Calculated properties

inverse spinel magnesium gallium oxide (Imma, No. 74), H in an interstitial position (H_{i})
functional: derived from HSE06, and from the study of a defect (r2SCAN, against HSE06's band edges)
formation energy of H⁺ at hydrogen's donor level: 2.49 eV

triclinic SrY4Si3O13 (P1, No. 1)
functional: r2SCAN meta-GGA
formation energy: -3.6 eV/atom

tetragonal Ti3WGe4Sb4(001) (P4mm, No. 99), sites: 1
functional: RPA, on RPBE's structures
adsorption energy of H in the RPA: -0.23 eV
adsorption energy of OH in the RPA: 0.02 eV
adsorption energy of H less that of OH in the RPA: -0.26 eV

monoclinic Co2SiP (P2_1/c, No. 14)
functional: r2SCAN meta-GGA
formation energy: -0.5 eV/atom

hexagonal HfTa2B2C2 (P6_3/mmc, No. 194)
functional: r2SCAN meta-GGA
bulk modulus: 306 GPa

tetragonal NaGaGeO4 (I-4, No. 82)
functional: r2SCAN meta-GGA
hole self-trapping energy: 1.03 eV
depth of the self-trapped hole's level: 2.35 eV

tetragonal PtTi2O6 (P4_2/mnm, No. 136)
functional: r2SCAN+U
magnetic moment: 0.0 μB/atom

triclinic Sc2Hf3GeSe10 (P-1, No. 2)
functional: r2SCAN meta-GGA
volume: 26 Å³/atom

orthorhombic Cs2TlBiS3 (Pnma, No. 62)
functional: r2SCAN+rVV10
density: 5.00 g/cm³
energy above competing phases: 83 meV/atom
cohesive energy: 3.10 eV/atom

tetragonal Nb2MoAu2(001) (I4/mmm, No. 139)
functional: r2SCAN+rVV10
surface energy: 2.0 J/m2

Hf3Sn2N2 (R-3m)
functional: r2SCAN meta-GGA
magnetic moment: 0.0 μB/atom

orthorhombic Na2BiSbO6 (Pnn2, No. 34)
functional: r2SCAN meta-GGA
formation energy: -1.5 eV/atom

monoclinic CdZn2Ga4Ge3N10 (P2_1, No. 4)
functional: HSE06 hybrid DFT
volume: 12 Å³/atom

monoclinic Ti6O11 (C2/m, No. 12)
functional: r2SCAN meta-GGA
volume: 13 Å³/atom
experiment: Ti6O11 (P-1): volume 10.52 Å³/atom (diffraction)

monoclinic Nb3VWReB4(012) (Pm, No. 6)
functional: r2SCAN meta-GGA
surface energy: 3.2 J/m2

rhombohedral ScZr3C2 (R-3m, No. 166)
functional: r2SCAN meta-GGA
calculated band gap: 0.0 eV

monoclinic NaAgScInO4(101) (P2_1/m, No. 11)
functional: r2SCAN meta-GGA
ionization potential: 5.0 eV

orthorhombic Mg2GaGe2P5 (C222_1, No. 20)
functional: r2SCAN meta-GGA
energy above competing phases: 19 meV/atom

CoOsAl2 (Fm-3m)
functional: r2SCAN meta-GGA
density: 9.99 g/cm³
energy above competing phases: 5 meV/atom
cohesive energy: 5.51 eV/atom
states at Fermi level: 0.28 per eV per atom

monoclinic Ba2YAlO5 (P2_1/m, No. 11), site: Ba
functional: an estimate of Ce³⁺'s light (r2SCAN+U ΔSCF and a learned potential's force constants, scaled to measurement)
estimated energy of Ce³⁺'s 5d-4f emission: 2.53 eV

orthorhombic W3SeS5(113) (Cmc2_1, No. 36)
functional: r2SCAN+rVV10
remark: may be polar
surface energy: 1.3 J/m2

AcVO3 (C2/c)
functional: HSE06 hybrid DFT
formation energy: -3.2 eV/atom

trigonal Ca3Au4(BF4)2F24 (P3, No. 143)
functional: r2SCAN+rVV10
bulk modulus: 12 GPa

orthorhombic Ca8In2O11 (Cmcm, No. 63)
functional: r2SCANh
calculated least direct gap: 4.14 eV
density: 4.30 g/cm³
energy above competing phases: 32 meV/atom